We ran HSE on Sc3RhCu2Al3 in P-62m (remark: doubtful: it includes the strain energy of another functional's geometry) and found that its formation energy from the elements is -0.67 eV per atom.
We ran PET-OMAD-S (machine-learned potential) on YSc2Ga2N5 in R3m and found that its elastic stiffness constant C44 is 70.53 GPa, its Poisson's ratio νH in the Hill approximation is 0.320, its vL (polycrystal) is 7.169 km s⁻¹, its transverse elastic wave velocity in the polycrystal is 3.690 km s⁻¹ and its θD from elastic constants is 552.4 K.
We ran PET-OMAD-S (machine-learned potential) on Pb4SnSe5 in R-3m and found that its formation energy from the elements is -0.51 eV per atom.
When NiGaF6 in R-3 (no spin) is calculated with OFR2, the DOS within ~0.4 eV of EF is 0.596 states/eV per atom.
When TiCo4Pt3 in I4/mmm (at 9 GPa) is calculated with PBEsol+SOC, the computed band gap is 0.00 eV.
When tetragonal SiS2 (at 1.5 GPa) is calculated with rSCAN, the me* is 0.47 m_e.
When C12H8N2Te4 in P-1 (-1% biaxial strain in the (001) plane) is calculated with MS0, the DOS within ~0.4 eV of EF is 0.080 states/eV per atom.
We ran HSE on MoNi3 in Pmmm and found that its formation energy from the elements is 0.17 eV per atom.
We ran rev-vdW-DF2 on TaSn2Pt2Te10 in C2/m and found that its formation energy from the elements is -0.21 eV per atom.
When ZrVSi in P-62m is calculated with r²SCAN, the average volume per atom is 16.6 Å3/atom. As measured, ZrVSi (P4/nmm) has a volume of 16.41 Å³/atom (diffraction).
We ran r²SCAN on Y4SnSbS2 in P2/m and found that its DOS within ~0.2 eV of EF is 0.289 states/eV per atom.
We ran r2SCAN+D3(BJ) on Zr3Pt4As4 in I-42m (remark: doubtful) and found that its average ε∞ is 17.35 and its static refractive index n(0) averaged over directions is 4.166.